Calculated properties

Compound, Symmetry, Case, Theory, Remark, Highest spin magnetic moment among all atomic sites [Bohr magnetons], experiment
bismuth chromite (BiCrO3), R32, -, PBE+U, -, 2.983, "BiCrO3 (monoclinic distorted perovskite, C2/c): ordered moment 2.55 μB (powder, for Cr, neutron diffraction)"
scandium aluminate (ScAlO3), R32, "Mg atom occupying an Al lattice site (Mg_Al), 25% Mg-doped", DFT-PBEsol, -, 0.095, -
ilmenite-type sodium niobate, R-3, "neutral Nb antisite on the Na site (Nb_Na), 40-atom supercell", DFT-PBEsol, doubtful, 0.677, -
yttrium tantalate (YTaO4), P21, "F atom occupying an O lattice site (F_O) (next to 2 Ta), 12.5% F-doped", DFT-PBEsol, doubtful, 0.451, -